First-principles data

crystal  space group  case  method  remark  result  experimental value
SnPtS2Se2  Pm  sheet, 1 layer  PBE+D3(BJ)  -  hole mass (harmonic mean over directions) 0.401 m_e  -
zinc-blende GaP  F-43m  (110) surface, 7.7 Å film  r2SCAN  -  surface energy 0.9 J/m2  surface energy = 1.5 J/m² (single crystal, (110) face, indentation bend fracture)
3R-tungsten disulfide  R3m, no. 160  nanosheet, 5 layers thick  LDA  doubtful  ionization potential 5.0 eV  WS2 (R3m): ionisation energy = 5.74 eV (film, 1 layer)
alpha-cristobalite germanium dioxide  -  (001) surface plane, t_film = 7.3 Å  HSE03  -  electron affinity 5.8 eV  -
GaAlAs2  P3m1  Cd substituting for Ga (site 3 of 3), 1 in 9  PBEsol  doubtful  computed widest gap near the Fermi level 0.715 eV  -
RhCo  P-6m2, no. 187  (11-20) surface plane, t_film = 6.5 Å  PBEsol  -  density of states within about 0.2 eV of the Fermi level 1.470 states/eV per atom; spin polarisation near the Fermi level -33.49 %; largest spin moment on one atom 1.988 μB  -
ordered PbS₀.₅Se₀.₅  R-3m, no. 166  (10-10) surface plane, t_film = 6.1 Å  PBE  doubtful: the gap is so narrow that the bands may be crossed or inverted  computed band gap 0.1 eV  bulk PbS0.5Se0.5 (alloy, Fm-3m): band gap = 0.33 eV (300 K)
Li3N-type sodium nitride  -  (11-20) surface plane, t_film = 4.4 Å  AM05  -  density of states within about 0.2 eV of the Fermi level 0.268 states/eV per atom  -
WV₃S₄Te₄  P3m1, no. 156  I on the Te site (I_Te) (site 3 of 4), doped with 6.25% iodine  rVV10  -  lattice constant a 3.389 Å; lattice constant c 26.45 Å; mean distance from the doped site to its 3 nearest neighbours 2.706 Å; change in volume per atom 0.240 %  -
yttrium orthoaluminate  Imma, no. 74  neutral O vacancy (V_O) (5-fold site), 40-atom host supercell, chemical potentials taken from the elemental phases  PBEsol  -  formation energy 6.6 eV  -
Al₂NP  P3m1, no. 156  (11-20) surface plane, t_film = 3.5 Å  HSE06  -  electron affinity 2.7 eV  -
InAl3O6  R3  -  PBE  -  formation energy -2.6 eV/atom  -
Si₉C  R3m, no. 160  neutral Si vacancy (V_Si) (site 6 of 9), supercell of 40 atoms  PBEsol  -  mean outward shift of the defect site's first shell of neighbours -0.359 Å; largest shift of a host atom 0.917 Å  -
Fe₅Pt₂Ni₃  P4/mmm, no. 123  Ru on the Fe site (Ru_Fe) (next to 4 Fe and 8 Pt), doped with 20% ruthenium  PBEsol  -  density of states within about 0.4 eV of the Fermi level 0.985 states/eV per atom; spin polarisation near the Fermi level -37.22 %; net spin moment of the cell 12.82 μB; largest spin moment on one atom 2.706 μB  -
cubic barium fluoride  -  K on the Ba site (K_Ba), substituted fraction x = 1/8  PBE  -  substitution energy 6.5 eV  -
niobium monosulfide  P-6m2, no. 187  (11-20) surface plane, t_film = 6.5 Å  r2SCAN  -  computed band gap 0.0 eV  -
K₂NaNb₃O₉  P3m1, no. 156  -  PBE  -  density 4.404 g/cm³; mean distance to the nearest neighbour 2.056 Å; lattice constant a 5.699 Å; lattice constant c 7.022 Å; mean distance from K to its 12 nearest neighbours 2.861 Å; mean distance from Na to its 12 nearest neighbours 2.861 Å  -
In2Ga6Te2SbSe5  P3m1  middle pair  PET-OMat-S+D3(BJ) (machine-learned potential)  -  interaction energy of the pair (negative for attraction) 0.587 eV  -
Ba₂TiZrO₆  P4/mmm, no. 123  -  mBJ  doubtful  electron effective mass 0.98 m_e  -
SrMg  Pm-3m  (110) surface, 14.8 Å film  PET-OMAD-S (machine-learned potential)  -  surface energy 0.4 J/m2  -
4H-silver  -  (0001) surface plane, t_film = 11.8 Å  SCC-DFTB (tight binding)  -  surface energy 1.1 J/m2  Ag (Fm-3m): mean surface energy = 1.14 J/m² (crystal-vapor)
alpha′-gallium(III) sulfide  Cc, no. 9  neutral Ga vacancy (V_Ga) (site 1 of 2), Ga-rich limit, 30-atom supercell  PBE  -  formation energy 3.7 eV  -
Mg3SSe2  Imm2  -  PBEsol  -  lattice constant a 4.129 Å; lattice constant b 12.40 Å; lattice constant c 5.833 Å  -
chalcopyrite CuInS2  I-42d  (110) surface, 7.9 Å film  r2SCAN  doubtful: it includes the strain energy of another functional's geometry  surface energy 0.5 J/m2  -